Calculated properties

formula  symmetry  functional  volume [Å^3/atom]  experiment
SnSi2  I4/mmm  GFN1-xTB (tight binding)  16.7  -
rock salt KBr  Fm-3m  DFT (PBE)  37.7  volume = 35.94 Å³/atom (diffraction)